Compound; Symmetry; System; Method; Result; experiment
zinc-blende InP; F-43m; +2.4% uniaxial strain along [111], other dimensions held; DFT-PBE; "energy relative to the unstrained cell 5.268 meV/atom; uniaxial stress, positive in tension 2.632 GPa"; -
cubic Rb3Sb; -; -; HSE06@PBE; theoretical smallest direct gap 1.361 eV; band gap 1.0 eV (cubic, Li3Bi type, p-type)
frankdicksonite (BaF2); -; under biaxial strain of -2% in the (111) plane; DFT-PBEsol; "lattice constant a 6.122 Å; density 5.081 g/cm³; mean distance to the nearest neighbour 2.638 Å; shortest distance from F to its first shell of neighbours 2.638 Å; longest distance from F to its first shell of neighbours 2.689 Å; strain normal to the (111) plane 1.925 %"; "unstrained BaF2 (Fm-3m): a = 6.193 Å (powder X-ray diffraction with Rietveld fit); unstrained BaF2 (fluorite, Fm-3m): density 4.83 g/cm³"
LaRu2Si2; Fmmm; -; DFT-PBEsol; "density of states within about 0.4 eV of the Fermi level 0.488 states/eV per atom; shear modulus (Hill average) 78.68 GPa; Young's modulus (Hill average) 198.4 GPa; Poisson's ratio (Hill average) 0.261; longitudinal speed of sound in a polycrystal 5.655 km/s; transverse speed of sound in a polycrystal 3.217 km/s"; -
tetragonal ordered Al0.5In0.5Se; I4/mcm; -; PET-OMAD-S (machine-learned potential); formation energy -0.22 eV/atom; -
trigonal GaIn2N3; P-3m1; -; DFT-PBE; volume 12.1 Å³/atom; -
OZn; -; under biaxial strain of -2.25% in the (0001) plane; DFT (LDA); electron effective mass 0.15 m_e; unstrained OZn (P63mc): electron mass 0.24 mₑ
cubic VZr3; Fm-3m; -; DFT-PBEsol; magnetic moment 0.46 μB/atom; -
trigonal Si2Sn2Sr; P-3m1; -; PET-OMAD-S (machine-learned potential); bulk modulus 45 GPa; -
cubic F6NaP; Fm-3m; -; GW (G0W0@PBEsol); theoretical band gap 12.62 eV; -
galena (PbS); Fm-3m; P = 1 GPa; DFT-PBEsol; "longitudinal speed of sound in a polycrystal 3.743 km/s; transverse speed of sound in a polycrystal 2.084 km/s; elastic Debye temperature 235.3 K"; "PbS (NaCl type, Fm-3m) at ambient pressure: transverse speed of sound 1910 m/s, Debye temperature 225 K (calorimetric); PbS (cubic, Fm-3m) at ambient pressure: longitudinal speed of sound 4080 m/s (298 K)"
trigonal AgIrRuTi; P3m1; -; DFT (LDA); formation energy 0.06 eV/atom; -